DFT results

Task: estimate the r2SCAN+rVV10 result for the (30-31) surface plane of Bi2GaLa (P6/mmm).
Answer: specific surface energy 0.82 J m-2

Task: estimate the RPBE result for SnInAg5 (C2/c).
Answer: H adsorption energy (RPBE) 0.353 eV, CO adsorption energy (RPBE) -0.16 eV and difference in adsorption energy (H minus CO) calculated with the RPBE functional 0.51 eV

Task: estimate the r2SCAN+rVV10 result for 1T-NbS2.
Answer: bulk modulus B 47 GPa
In experiments on NbS2 (3-layer polytype, R3m), the bulk modulus is 57 GPa (powder X-ray diffraction in a diamond anvil cell to 14 GPa).

Q: What does r2SCAN+rVV10 give for WC-type HfS (face: (0 0 1))?
A: The γ_(001) for the most stable termination is 1.61 J m-2 and the work function Φ of the (001) surface (lowest-energy termination) is 5.75 eV.